Simulation summary

DFT-LDA gives paramelaconite (Cu4O3) (ε_biax = +3.6% in the (001) plane, all other strains zero) a N(E) within ~0.4 eV of E_F of 0.491 states/eV per atom, a spin polarisation of the electronic states near the Fermi level of 2.03 %, a maximum atom-resolved spin moment of 0.159 μ_B and a mean biaxial stress (tension positive) of 8.873 GPa. When unstrained Cu4O3 (I41/amd) is measured, the ordered moment is 0.46 μB (single crystal, for Cu, single-crystal neutron diffraction).

DFT (PBEsol) gives AlScGaInO6 [#8] a unit cell dimension a of 12.85 Å, a b-axis length of 3.169 Å, a unit-cell edge length c of 5.927 Å, a density of 4.957 g/cm³, a mean nearest-neighbour distance of 1.867 Å and a conventional-cell β of 101.9 deg.

GLLB-SC gives 4H-SnS2 a hole effective mass (harmonic mean over directions) of 1.608 mₑ.

SevenNet-l3i5 (machine-learned potential) gives intermetallic Au4InAg [#146] (+2% (0001) biaxial strain) a strain energy per atom of 2.101 meV atom⁻¹ and a mean biaxial stress (tension positive) of 0.929 GPa.